Simulation summary

[PBE0] Al₄TeSe₂S (P3m1), under biaxial strain of -1.5% in the (0001) plane: calculated VBM–CBM gap = 1.72 eV
[DFT (PBEsol)] Cd₃F₂Br₂Cl₂ (Fmmm), -1% [010] uniaxial strain: lattice parameter a = 8.471 angstrom, unit-cell edge length b = 10.46 angstrom, cell parameter along the c axis = 11.34 angstrom, crystallographic density Dx = 4.005 g/cm³, average nearest-neighbour interatomic distance = 2.367 angstrom, shortest bond length from F to its first coordination sphere = 2.118 angstrom
[DFT (PBEsol)] ordered Sc₀.₅Al₀.₅N (C2/m), under biaxial strain of +0.8% in the (010) plane: ε(0) = 45.5
[SCAN] FePd₃Ni₃Al (P4̄m2): near-Fermi-level density of states (DOS, window half-width ≈ 0.2 eV) = 0.520 states/eV per atom, spin polarization near the Fermi level = -53.64 %, maximum site-projected spin moment = 3.406 μB
[MACE-MPA-0 (machine-learned potential)] VSe (Cmcm), under biaxial strain of +3% in the (001) plane (remark: doubtful: it relaxed to a cell whose proportions differ from the given one's by over 8%): average volume per atom = 18.3 Å3/atom; vs experiment: unstrained VSe (P63/mmc): volume = 16.59 Å³/atom (diffraction)
[PET-OMAD-S (machine-learned potential)] Mg₃SeTe₂ (P3m1): B0 = 37 GPa
[DFT-LDA] HfGeO₄ (Cmmm), under biaxial strain of -1% in the (001) plane: ε(0) = 19.0
[PET-OMat-S (machine-learned potential)] Hf3AlN (Cmcm): average volume per atom = 16.8 Å3/atom
[DFT (PBEsol)] WAlB3 (Cm): enthalpy of formation = -0.01 eV/atom
[DFT (PBE)] MgZnIn₄O₈ (F4̄3m), under biaxial strain of -2% in the (001) plane: electron effective mass m* = 0.21 mₑ
[HSE06@PBE] HfZrGe₂O₈ (I4̄), under biaxial strain of +1.6% in the (001) plane: calculated Eg^dir = 5.622 eV
[PBEsol+D3] In3GaPSb3 (Pmm2), +1.5% biaxial strain in the (001) plane: energy relative to the unstrained structure = 2.929 meV atom⁻¹, mean biaxial stress (tension positive) = 0.959 GPa
[DFT (PBE)] ordered Si₁.₅Ge₁.₅N₄ (Pm), under biaxial strain of +2.4% in the (001) plane: longest Si–neighbour distance in the first coordination sphere = 1.813 angstrom, lattice strain Δd/d0 of the (001) planes = -1.747 %
[rev-vdW-DF2] ordered W₀.₅Mo₀.₅S₂ (P6̄m2), +0.5% [0001] uniaxial strain (remark: without LO-TO splitting): highest-frequency Γ mode without LO–TO splitting = 459 1/cm
[revTPSS] Sn3Ge4Si3 (Cm): average volume per atom = 25.5 Å3/atom
[GFN1-xTB (tight binding)] hcp Ru (P63/mmc), +1.12% shear strain between [0001] and [1-100]: energy relative to the unstrained structure = 0.745 meV atom⁻¹, tangential stress = 1.502 GPa
[BLYP] SrBi₂O₆ (P3̄1m), +3% [0001] uniaxial strain: wavenumber of the lowest-lying optical phonon at the Brillouin zone centre (negative if imaginary) = 70.48 1/cm
[DFT (PBE)] Sc₄IrCuAl₂ (R3̄m), under biaxial strain of +1% in the (0001) plane: lattice parameter a = 4.736 angstrom, cell parameter along the c axis = 22.84 angstrom, crystallographic density Dx = 5.495 g/cm³, average nearest-neighbour interatomic distance = 2.847 angstrom, shortest bond length from Sc to its first coordination sphere = 2.822 angstrom, longest Sc–neighbour distance in the first coordination sphere = 2.907 angstrom
[DFT (PBEsol)] TiTa₂NbRu₄ (Cmmm), pressure: 16 GPa: near-Fermi-level density of states (DOS, window half-width ≈ 0.2 eV) = 0.853 states/eV per atom
[MS2] w-BN (P63mc) (remark: doubtful: it includes the strain energy of another functional's geometry): enthalpy of formation = -1.28 eV/atom; vs experiment: formation enthalpy = -262 kJ/mol (w-BN (wurtzitic), 298 K, derived from measured w-BN to h-BN transformation enthalpy, differential scanning calorimetry)
[DFT (PBEsol)] Mn₂VSbTe₅, 2D form, +1% equibiaxial in-plane strain (remark: doubtful): electron work function = 4.95 eV
[DFT (r2SCAN)] ordered Al₀.₇₅In₀.₂₅As (P4̄3m), in the InGa₃As₄ lattice: average nearest-neighbour interatomic distance = 2.487 angstrom, ⟨d⟩ from the Al site to its 4 NNs = 2.469 angstrom
[r2SCAN+rVV10] MgSnSeTe (P6̄m2), pressure: 1 GPa: average volume per atom = 34.3 Å3/atom
[DFT (PBEsol)] beta-tin Si (I4₁/amd): wavenumber of the lowest-lying optical phonon at the Brillouin zone centre (negative if imaginary) = 128.4 1/cm